DFT results

Compound  Symmetry  System  Functional  Remark  Result  observed
monoclinic BiSbTe$_5$  Cm, monoclinic  uniaxial strain ε = -2% along [010]  PET-MAD-S 1.6+D3(BJ) (machine-learned potential)  without LO-TO splitting  highest-frequency Γ mode without LO–TO splitting 184 1/cm  -
BiO2  C2/c  -0.8% uniaxial strain along [100]  r2SCAN  -  longest Bi–neighbour distance in the first coordination sphere 2.312 Å; mean lateral strain ε$_{lat}$ 0.208 %  -
Ga4NAs2Sb  I-42m  at 1 GPa  PBEsol  without LO-TO splitting  highest-frequency Γ mode without LO–TO splitting 532 1/cm  -
rhombohedral Si$_5$GeSn$_4$  R3m, rhombohedral  -  PBEsol  -  V/N 26 Å³ per atom  -
tetragonal NiAgIn$_4$  P4/mmm, tetragonal  -  r2SCAN  -  V/N 22 Å³ per atom  -
rhombohedral CsKLuInCl$_6$  R3, rhombohedral  -  PBE0  -  calculated E$_g$ 5.1 eV  -
trigonal Ca$_3$Zn$_5$S$_7$Se  P3m1, trigonal  -  HSE06  -  calculated minimum direct band gap 2.453 eV  -
coesite (SiO$_2$)  -  (010) in-plane biaxial strain of -0.5%  non-SCC DFTB (tight binding)  -  V/N 11 Å³ per atom  unstrained SiO2 (C2/c): volume = 11.38 Å³/atom (diffraction)
cubic HfTiMoZn  F$\bar{4}$3m, cubic  -  AM05  -  V/N 16 Å³ per atom  -
SrCaAg2Zn2Si4  C222  -  HSE06  -  calculated E$_g$ 0.0 eV  -
τ-MnAl  P4/mmm  +1% uniaxial strain along [100], other dimensions held  PBEsol  without LO-TO splitting  highest-frequency Γ mode without LO–TO splitting 338 1/cm  -
Si3Sn  C2/m  -  r2SCAN  doubtful: the gap is so narrow that the bands may be crossed or inverted  calculated minimum direct band gap 0.185 eV  -